Simulation summary

1. antiferroelectric orthorhombic lead hafnium oxide, uniaxial [010] strain of +1%: HSE06@PBE calculated band gap 3.71 eV; vs expt.: unstrained PbHfO3 (perovskite, Pbam): band gap = 3.4 eV (optical measurement)
2. ordered Sc0.5In0.5N (space group P3m1, No. 156): DFT-HSE06 calculated band gap 2.51 eV
3. ZnCdSeTe (space group Pmm2, No. 25): DFT (LDA) calculated band gap 0.48 eV
4. ScPdZnAl (space group F-43m): LDA+SOC calculated band gap 0.00 eV
5. Sb2O5 (space group Cmmm): DFT-r2SCAN calculated band gap 0.00 eV; vs expt.: Sb2O5 (phase not stated): band gap = 3.0 eV (anodic passive film on the metal)
6. WCaBa2S6 (space group I4/m, No. 87), biaxially strained by -3% in the (001) plane: DFT-PBE calculated band gap 0.22 eV
7. GeZn2O3 (space group P3m1, No. 156), using the CdZn2O3 cell parameters: DFT-PBE calculated band gap 0.38 eV
8. TaNbCN (space group P3m1), -1.2% biaxial strain in the (0001) plane: PW91 calculated band gap 0.00 eV
9. WTeCrO9 (space group P3m1, No. 156): DFT (LDA) (remark: doubtful: the gap is so narrow that the bands may be crossed or inverted) calculated band gap 0.09 eV
10. TiSnSr2O6 (space group P4/mmm, No. 123): vdW-DF-C09 calculated band gap 1.90 eV
11. Nowotny–Juza lithium zinc phosphide: rSCAN calculated band gap 1.59 eV; vs expt.: band gap = 2.04 eV (half-Heusler)
12. TaMoS4 (space group P-6m2, No. 187): r²SCAN+D3(BJ) calculated band gap 0.00 eV
13. potassium magnesium hydride (KMgH3) (space group Pm-3m, No. 221), biaxially strained by +0.75% in the (001) plane: HSEsol calculated band gap 3.41 eV
14. PtBaGe (space group P-6m2, No. 187): DFT-PBEsol calculated band gap 0.00 eV
15. tetragonal rutile tin(IV) oxide: DFT-HSE06 calculated band gap 2.34 eV; vs expt.: band gap = 3.6 eV (n-type)
16. RhIr (space group Pmm2, No. 25): TPSS calculated band gap 0.00 eV